Compound	Space group	Case	Functional	Remark	Result	experiment
orthorhombic FeCs2O2	Ibam	-	DFT (r2SCAN)	-	calculated Eg sampled on the k-grid (possibly larger than the full-zone gap, set to 0 when less than 0.1 eV) 0.46 eV	-
triclinic PtSn3Se8	P-1	keeping the Sn3PtS8 lattice	PBE+D3(BJ)	-	average nearest-neighbor distance ⟨dNN⟩ 2.591 Å; average nearest-neighbor distance at the 3-coordinate Se site 2.624 Å	-
PdIn	Pm-3m	+3% biaxial strain in the (001) plane	PET-MAD-S 1.6 (machine-learned potential)	-	lowest q = 0 optical phonon frequency ν_opt (minus sign if imaginary) 120.7 1/cm	-
trigonal Si4C3Ge	P3m1	under 1.5 GPa	rev-vdW-DF2	-	volume strain εV -1.988 %	-
TiO2(B)	C2/m	+0.8% biaxial strain in the (001) plane	PET-OMat-S (machine-learned potential)	-	strain energy per atom 1.619 meV/atom; mean in-plane stress (negative in compression) 2.608 GPa	-
tetragonal LiKHI	P4mm	(100) biaxial strain, ε = -1.5%	DFT-PBE	-	cell volume per atom 27.5 A^3/atom	-
hexagonal Ni5Sc	P6/mmm	under uniaxial strain of -1.6% in the [0001] direction	DFT-PBE	-	cell volume per atom 12.8 A^3/atom	unstrained Ni5Sc (P6/mmm): volume 12.34 Å³/atom (diffraction)
trigonal Ni7CoSi4	P-3m1	-	DFT-PBE	-	cell volume per atom 11.0 A^3/atom	-
hexagonal MoWS4	P-6m2	(0001) biaxial strain, ε = +2.4%	PBE+D3(BJ)	-	unit-cell edge length a 3.227 Å; lattice constant c 12.01 Å; ρ 6.259 g/cc; average nearest-neighbor distance ⟨dNN⟩ 2.420 Å; smallest first-neighbour distance of sulfur 2.417 Å; distance from S to its farthest first-shell neighbor 2.423 Å	-
Ti3C2Ge	P63/mmc	+1.2% biaxial strain in the (0001) plane	DFT-PBE	-	lattice strain perpendicular to the (0001) planes -0.642 %	-
monoclinic Na3HF2	C2/m	under uniaxial strain of +1.6% in the [100] direction, other dimensions fixed	DFT-PBE	doubtful	orientationally averaged effective hole mass (harmonic average) 3.208 m_0	-
HfSSe	-	nanosheet	hybrid DFT (HSE06)	-	calculated minimum direct energy gap 2.465 eV	-
tetragonal GaMnGe	P4/nmm	-	DFT-PBE	-	D(E) averaged from about 0.2 eV below to about 0.2 eV above EF 0.587 states/eV per atom; highest spin moment of any atom 1.913 μ_B	ordered moment 1.66 μB (Cu2Sb type, for Mn, M(I) site)
tetragonal CdKCsSe2	P-4m2	-	vdW-DF-C09	-	cell volume per atom 34.6 A^3/atom	-
rhombohedral MgPbS2	R3m	-	DFT-PBE	-	cell volume per atom 28.6 A^3/atom	-
hcp elemental magnesium	P6_3/mmc	-	DFT (LDA)	-	D(E) averaged from about 0.2 eV below to about 0.2 eV above EF 0.415 states/eV per atom; mean Fermi velocity ⟨vF⟩ 9.748 10⁵ m/s	-
A15 V3Si	Pm-3n	-	AM05	doubtful: the average over energy may be far from the value at the Fermi level itself, and can even change the other way	D(E) averaged from about 0.2 eV below to about 0.2 eV above EF 1.497 states/eV per atom	-
rhombohedral ZnY2P2Br2	R3m	-	HSE06@PBE	-	calculated bandgap 0.89 eV	-
orthorhombic Ge2HfTiO6	Pmm2	-	DFT-PBE	doubtful	orientationally averaged effective hole mass (harmonic average) 0.709 m_0	-
hexagonal Laves phase Fe2Sc	-	(0001) biaxial strain, ε = -1%	DFT-PBEsol	-	D(E) averaged from about 0.4 eV below to about 0.4 eV above EF 0.949 states/eV per atom; near-EF spin polarization 3.42 %; highest spin moment of any atom 1.468 μ_B; strain energy per atom 2.747 meV/atom; mean in-plane stress (negative in compression) -3.060 GPa	-
HfAgGe	P-62m	at 2 GPa	DFT-PBE	-	D(E) averaged from about 0.2 eV below to about 0.2 eV above EF 0.620 states/eV per atom	-
trigonal SnMnN2	P3m1	-	r²SCAN+rVV10	-	D(E) averaged from about 0.2 eV below to about 0.2 eV above EF 0.244 states/eV per atom; mean Fermi velocity ⟨vF⟩ 4.583 10⁵ m/s; near-EF spin polarization 44.78 %; highest spin moment of any atom 2.982 μ_B	-
tetragonal PbZnSe2	P4mm	under 2 GPa	rVV10	-	cell volume per atom 25.5 A^3/atom	-
trigonal Al3As2Sb	P3m1	-	DFT-PBEsol	doubtful	effective mass of electrons 0.10 m_0	-
InGa5P6	Cm	-	DFT (LDA)	-	orientationally averaged effective hole mass (harmonic average) 0.177 m_0	-
wurtzite lithium chloride	-	(0001) biaxial strain, ε = -2.4%	DFT-PBEsol	-	lattice strain perpendicular to the (0001) planes 2.527 %	-
Ta2NbAsO10	Pm	at 15 GPa	MACE-MPA-0 (machine-learned potential)	-	cell volume per atom 12.8 A^3/atom	-
orthorhombic CuNi3	Pmmm	-	DFT-PBEsol	-	heat of formation 0.04 eV atom⁻¹	-
tetragonal WTeO6	P4mm	-	DFT-PBEsol	-	elastic tensor component C44 72.23 GPa; Poisson's ratio (Voigt–Reuss–Hill average) 0.251; speed of sound (longitudinal, polycrystalline) 7.635 km s⁻¹; transverse acoustic velocity vT in polycrystalline form 4.401 km s⁻¹; elastic Debye temperature θD 610.4 K	-
cubic AlSc3N4	P-43m	-	DFT-PBEsol	-	effective mass of electrons 0.48 m_0	-
rhombohedral Hg5Se2Te3	R3m	-	Stillinger-Weber (force field)	-	cell volume per atom 31.4 A^3/atom	-
Hf3SnS8	P-3m1	-	PBE+D3(BJ)	-	effective mass of electrons 0.51 m_0	-